First-principles data

ZnTiF6 (Fm-3m), -3% biaxial strain in the (001) plane / r²SCAN / lowest optical-branch frequency at the BZ center (negative for an imaginary mode): -118.4 cm^-1 / mean electronic dielectric constant ε$_{∞}$: 2.392 / orientationally averaged refractive index in the long-wavelength limit: 1.546 / refractive index difference n$_{e}$ − n$_{o}$: 0.004
Ge5Si3 (R3m), +1.2% uniaxial strain along [11-20] / TPSS / calculated energy gap: 0.4 eV
BeCd3Te4 (I-42m) / GGA-PBEsol (remark: without LO-TO splitting) / ω$_{max}$(Γ): 428 cm^-1
Ag$_{3}$AlGa$_{2}$Se$_{6}$ (C2, monoclinic) / SevenNet-0 (machine-learned potential) / modulus of rigidity (Hill average): 13.37 GPa / VRH-averaged elastic modulus E: 36.62 GPa / largest normal-mode wavenumber at the simulation cell's Brillouin-zone center: 309.9 cm^-1 / mixing enthalpy with respect to P$\bar{4}$m2 AgAlSe$_{2}$ and P$\bar{4}$m2 AgGaSe$_{2}$: 1.530 meV/atom / Poisson's ratio (Hill): 0.369 / longitudinal sound speed in the polycrystalline material: 3.522 km/s
HfMoGe$_{4}$ (C2/m, monoclinic) / r²SCAN / enthalpy of formation: -0.2 eV atom⁻¹
TiMo$_{2}$SiC$_{4}$ (P3m1, trigonal) / SevenNet-l3i5 (machine-learned potential) (remark: doubtful: it relaxed to a cell whose proportions differ from the given one's by over 8%; without LO-TO splitting) / ω$_{max}$(Γ): 840 cm^-1
InP, +1.8% shear strain between [001] and [110] / vdW-DF-cx (remark: without LO-TO splitting) / ω$_{max}$(Γ): 299 cm^-1; vs experiment: unstrained InP (zinc blende (B3), F-43m): highest zone-centre phonon = 306.9 cm⁻¹ (confocal micro-Raman)
Hg$_{2}$Zn$_{5}$S$_{4}$Se$_{3}$ (R3m, rhombohedral) / r²SCAN / average volume per atom: 23 Å³ per atom